CdHg4Te5 in R3m | LDA (remark: doubtful: it includes the strain energy of another functional's geometry) | ΔE<sub>f</sub> -0.19 eV atom⁻¹
monoclinic Ti1 W4 in #12 | PBEsol | ΔE<sub>f</sub> -0.08 eV atom⁻¹
YNb6Sn6 in P6/mmm | r2SCAN | ΔE<sub>f</sub> -0.36 eV atom⁻¹
trigonal H1 Si3 in #164, two-dimensional structure, 1-layer slab | LAK (remark: doubtful: it includes the strain energy of another functional's geometry) | ΔE<sub>f</sub> 0.02 eV atom⁻¹
trigonal Fe1 Ni1 Se2 in #164 | PBE | ΔE<sub>f</sub> -0.08 eV atom⁻¹
orthorhombic C1 Mo1 N2 Ta2 in #38 | PBEsol | ΔE<sub>f</sub> -0.88 eV atom⁻¹
monoclinic Ge1 Mg1 O4 Zn1 in #12 | MACE-MPA-0 (machine-learned potential) | ΔE<sub>f</sub> -2.01 eV atom⁻¹
trigonal titanium disulfide in #164 | MACE-MPA-0 (machine-learned potential) (remark: doubtful: it includes the strain energy of another functional's geometry) | ΔE<sub>f</sub> -1.24 eV atom⁻¹; vs expt.: formation enthalpy = -426.9 kJ/mol (powder, combustion calorimetry)